compound & symmetry & system & measured & theory & remark & result \\
\hline
CuSrLi & Pnma, orthorhombic & - & - & r²SCAN, from the Fermi surface & - & average plasma frequency ω$_p$ 3.63 eV \\
ReLi$_5$N$_4$ & Pmmn, orthorhombic & (011) face & - & r²SCAN+rVV10 & - & ionization potential 4.51 eV \\
delafossite silver aluminum oxide & R$\bar{3}$m, rhombohedral & - & optical gap = 3.6 eV (powder, diffuse reflectance) & G0W0 with the Bethe-Salpeter equation (from r²SCAN) & estimated for the indirect exciton, with the direct one at 3.65 eV & calculated optical energy gap from BSE on top of G0W0 2.44 eV \\
Pt$_2$GdO$_4$ & I4$_1$/a, tetragonal & - & - & r²SCAN & - & cell volume per atom 12.3 Å3/atom \\
HfCa$_4$N$_4$ & P$\bar{1}$, triclinic & (100) face & - & r²SCAN & - & surface energy 1.18 J/m2 \\
Ru$_4$Ti$_3$Si & Im$\bar{3}$m, cubic & - & - & r²SCAN & - & magnetization M 0.00 μB/atom \\
PtFeO$_4$ & Cmmm, orthorhombic & - & - & r²SCAN+U & - & formation energy per atom -1.05 eV/atom \\
AlCo$_2$ & P$\bar{3}$m1, trigonal & (11$\bar{2}$0) face & - & r²SCAN & - & work function 4.90 eV \\
ilmenite-type zinc metagermanate & - & - & - & ensemble Monte Carlo (on r²SCAN's valleys corrected by HSE06) & - & electron velocity roll-off from the peak field E$_p$ to 2E_p 34 %; electron peak velocity v$_{peak}$ 2.65 10⁷ cm/s; electric field to reach 90% of the maximum electron drift velocity 330 kV/cm; electron mobility parallel to the electric field (Monte Carlo) 240 cm² V⁻¹ s⁻¹; field E$_{peak}$ of maximum electron drift velocity 440 kV/cm; average energy per electron in an electric field of 300 kV/cm 0.183 eV \\
Y$_2$Ge & Cmcm, orthorhombic & spin-orbit: if heavy & - & r²SCAN & - & r2SCAN resistivity of a square wire of width 8 nm at 300 K, including any spin-orbit correction 95.3 μΩ·cm \\
BeHgSe$_2$ & I$\bar{4}$2d, tetragonal & - & - & HSE06 & - & magnetization M 0.00 μB/atom \\
Ni$_2$CoTi & Amm2, orthorhombic & - & - & r²SCAN & - & B$_0$ 203 GPa \\
Ni6GeSb & P-6m2 & (30-31) surface, no spin & - & r²SCAN & - & surface energy 1.62 J/m2 \\
magnesium scandium sulfide thiospinel & - & - & band gap = 3.0 eV (powder, 300 K, optical) & HSE06 & - & calculated smallest direct band-gap energy E$_g$,dir 2.63 eV \\
Y$_2$GeO$_5$ (yttrium oxyorthogermanate) & C2/c, monoclinic & - & - & HSE06 & - & lattice thermal conductivity κ$_a$ at 300 K (Boltzmann transport, HSE06 hybrid functional) 3.45 W/m·K; lattice thermal conductivity κ$_b$ at 300 K from HSE06 BTE calculations 3.28 W/m·K; HSE06 κ$_{ph}$(300 K) along the crystallographic c axis from the Peierls–Boltzmann equation 2.83 W/m·K; phonon MFP at 50% of cumulative κ$_L$ at 300 K from the HSE06 Boltzmann transport equation 25.9 nm; κ$_L$,avg (300 K, isotopically pure, BTE, HSE06) 3.15 W/m·K; 4ph share of the total scattering rate of heat-carrying phonons at 300 K (HSE06 phonon BTE) 12.0 % \\
Y12Ni6Pb & Im-3 & - & - & r²SCAN & the magnetic order is undecided & largest local moment 0.09 Bohr magnetons; saturation magnetisation μ_0M_s 0.05 T; magnitude of the spin polarization at the Fermi level 15 % \\
Zn$_2$GeSiAs$_4$ & I$\bar{4}$, tetragonal & - & - & r²SCAN & without LO-TO splitting & ω$_{max}$(Γ) 384 1/cm \\
Ag2HfIn & Fm-3m & - & - & r²SCAN & - & cell volume per atom 19.0 Å3/atom \\
GaS (gallium monosulfide) & R3m, rhombohedral & - & - & MPB, on r²SCAN with the gap of HSE06 & - & shortest wavelength with anomalous dispersion in a waveguide 633 nm \\
Al$_3$Co$_2$ & I4/mmm, tetragonal & - & - & r²SCAN & - & ρ$_{calc}$ 5.42 g/cm3; energy above the lowest-energy combination of other phases 19 meV per atom; energy of cohesion 4.50 eV/atom; density of states at the Fermi energy 0.24 per eV per atom \\
PbBe$_2$GeAs$_4$ & I$\bar{4}$, tetragonal & - & - & r²SCAN & - & a-axis lattice thermal conductivity at 300 K (r2SCAN, phonon BTE) 20.68 W/m·K; b-axis κ$_l$ at T = 300 K obtained by solving the BTE with the r²SCAN functional 20.68 W/m·K; κ$_L$ along c at 300 K (r2SCAN-BTE) 16.76 W/m·K; phonon MFP at 50% of cumulative κ$_L$ at 300 K from the Boltzmann transport equation with r2SCAN 291.0 nm; lattice contribution to the thermal conductivity at 300 K (directional average, single isotope per element, r2SCAN + BTE) 19.77 W/m·K; r2SCAN BTE 4ph share of heat-carrying phonon scattering at T = 300 K 6.8 % \\
NiAsO$_3$ & P$\bar{1}$, triclinic & temperature: 300 & - & Boltzmann equation in r²SCAN+U & - & average frequency-normalised phonon broadening at 300 K at the r2SCAN+U level 1.9 % \\
CuGePS & Pca21 & temperature: 600, bands: hse06, carriers: electrons, doping: 19 & - & strained cells' stresses (r²SCAN+rVV10) & - & P-wave modulus M as provided to AMSET 151 GPa \\
Pd$_3$Te$_4$ & C2/m, monoclinic & - & Pd1.5Te2 (alloy): band gap = 0 eV (a metal, no gap) & r²SCAN+rVV10 & - & calculated electronic band gap 0.00 eV \\